Simulation summary

In the lab, AsSe (P21/c) at ambient pressure shows a volume of 26.63 Å³/atom (diffraction). Calculations on AsSe (arsenic monoselenide) in C2/c (at p = 4.5 GPa) with vdW-DF-C09 yield a volume of 23 Å³/atom. Calculations on Cu4CdAl in C2/m (on the lattice of Cu4ZnAl) with DFT-PBEsol yield a mean distance to the nearest neighbour of 2.503 Å and a mean distance from the Cd site to its 12 nearest neighbours of 2.610 Å. With MACE-MPA-0 (machine-learned potential), we obtain for AlPt2Ti in P4/mmm a lowest optical phonon at the zone centre (negative if imaginary) of 71.54 cm⁻¹. Calculations on Cu3NiMg2 in R-3m with PET-OMat-S (machine-learned potential) (remark: without LO-TO splitting) yield a highest zone-center phonon of 317 cm-1. Calculations on SnF4 (tin tetrafluoride) in C2/c (at p = 3 GPa) with rVV10 yield a lowest optical phonon at the zone centre (negative if imaginary) of 109.9 cm⁻¹. With BEEF-vdW, we obtain for Zr2NiS4 in Cm (-4.5% uniaxial strain along [010]) a volume of 19 Å³/atom. Calculations on CaSF in C2/m with AM05 yield a shear modulus (Hill average) of 19.71 GPa, a Young's modulus (Hill average) of 52.60 GPa, a Poisson's ratio (Hill average) of 0.335, a longitudinal speed of sound in a polycrystal of 5.370 km/s and a transverse speed of sound in a polycrystal of 2.678 km/s. With DFT-r2SCAN, we obtain for fcc elemental iron in Fm-3m (uniaxial ε_[110] = -1.5%, ε⊥ = 0) a mean distance to the nearest neighbour of 2.540 Å and a longest distance from Fe to its first shell of neighbours of 2.579 Å. Calculations on NbCrF6 in P4/mmm with DFT-PBEsol yield a magnetic moment of 0.5 μB/atom. With PBE0, we obtain for Hg3ZnBeTe5 in Pm a calculated smallest direct gap of 1.388 eV. Calculations on AlCu2Ag2 in Imm2 with AM05 (remark: doubtful: it includes the strain energy of another functional's geometry) yield a formation energy of 0.0 eV/atom. Calculations on Al3InSbAs3 in P3m1 (ε_biax = +1% in the (0001) plane) with PET-MAD-S 1.6 (machine-learned potential) yield an energy relative to the unstrained cell of 2.127 meV/atom and a mean in-plane stress, positive in tension of 1.300 GPa. With MS1, we obtain for AuAgMg2Se4 in Cmmm (remark: doubtful: it includes the strain energy of another functional's geometry) a formation energy of -0.6 eV/atom. Experimentally, LaVO3 (phase not stated) has an ordered moment of 1.3 μB (for V, C-type antiferromagnetic phase, approximate). With DFT-HSE06, we obtain for LaVO3 in Imma a largest spin moment on one atom of 1.589 μB. With DFT-r2SCAN, we obtain for Sc4AsS4 in C2/m a lattice constant a of 12.44 Å, a lattice constant b of 3.727 Å, a lattice constant c of 9.176 Å, a density of 3.460 g/cm³, a mean distance to the nearest neighbour of 2.577 Å and a β of the conventional cell of 120.2 °. Calculations on Ni2Fe3 in P4/mmm (+1.6% uniaxial deformation along [100]) with DFT-r2SCAN yield a volume of 11 Å³/atom.